Lattice constant c: calculated and measured

TiPd2 (I4/mmm)
- calculated, r2SCAN: 8.675 Å
- calculated, PBEsol: 8.592 Å
- measured: 8.48 Å (MoSi2 type)

BaGaSiH (P3m1)
- calculated, PBEsol: 5.088 Å
- measured: 5.27 Å (diffraction)
- measured: 5.186 Å (powder, diffraction)

K3MnO4 (I-42m)
- calculated, HSE06: 7.015 Å
- measured: 8.01 Å (β, powder, X-ray diffraction)

rhombohedral CsPbF3
- calculated, PBEsol: 16.11 Å
- calculated, r2SCAN: 16.06 Å
- measured: 16.12 Å (diffraction)